Calculated properties

crystal & symmetry & case & functional & remark & result & measured \\
\hline
sodium yttrium zirconium oxide NaYZr$_2$O$_6$ & Amm2, no. 38 & initial space group Cm & optB88-vdW & - & relative total energy (Amm2 phase taken as zero) 0.00 meV per atom & - \\
Bi2FeAlO6 & Amm2 & - & GGA-PBEsol & not the ground state; doubtful: the cells may be in different spin or electronic states, so their differences needn't come from the stated change & cell length a 7.740 angstrom; b-axis length 5.359 angstrom; length of lattice vector c 5.553 angstrom; density 8.606 g/cm^3; average distance from each atom to its closest neighbor 1.935 angstrom & - \\
ZrTiN2 & P4/mmm & -0.8% biaxial strain in the (001) plane & GGA-PBEsol & - & density of states within about 0.2 eV of the Fermi energy 0.399 states/eV per atom; average Fermi velocity 7.560 10⁵ m/s; strain energy 3.145 meV per atom; average in-plane stress (tensile positive) -5.706 GPa & - \\
H$_2$MnO$_2$ & - & nanosheet, strained -1% along both in-plane axes & GGA-PBEsol & - & net spin moment 1.00 μB/atom & - \\
titanium tantalum silicide TiTaSi$_2$ & Pmmm, no. 47 & - & PET-MAD-S 1.6 (machine-learned potential) & - & incompressibility 147 GPa & - \\
Pd & Fm-3m & - & EAM (force field) & - & average volume per atom 14.7 Å3/atom & volume = 14.75 Å³/atom (diffraction) \\
InAlAsP & Pmm2, no. 25 & - & PBE0@PBE & - & calculated VBM–CBM gap 2.19 eV & - \\
Mg4Zn3O7 & Imm2 & +3% biaxial strain in the (010) plane, other dimensions held & rigid-ion Morse (force field) & - & strain energy 19.15 meV per atom; average in-plane stress (tensile positive) 9.946 GPa & - \\
TiCr3Al2C2 & P3m1 & +2.25% shear strain between [1-100] and [11-20] & GGA-PBEsol & - & average distance from each atom to its closest neighbor 2.128 angstrom; smallest first-neighbour distance of aluminum 2.633 angstrom; maximum first-shell Al–neighbour separation r$_{max}$ 2.894 angstrom & - \\
W2Mo5 & C2/m & -1% uniaxial strain along [001] & GGA-PBEsol & - & average volume per atom 15.4 Å3/atom & - \\
silver indium tantalum oxide Ag$_2$InTaO$_5$ & P4mm, no. 99 & - & r²SCAN & - & density 7.560 g/cm^3; average distance from each atom to its closest neighbor 2.092 angstrom; cell length a 3.978 angstrom; length of lattice vector c 8.212 angstrom; mean radius of the first coordination shell around the tantalum site 1.801 angstrom & - \\
antiperovskite Fe$_3$RhN & - & biaxial ε$_∥$ = +0.5%, (001) plane & GGA-PBEsol & - & density of states within about 0.2 eV of the Fermi energy 1.084 states/eV per atom; spin polarization around the Fermi energy -17.42 %; largest local magnetic moment (spin contribution) 2.416 μ_B; strain energy 0.652 meV per atom; average in-plane stress (tensile positive) 2.020 GPa & - \\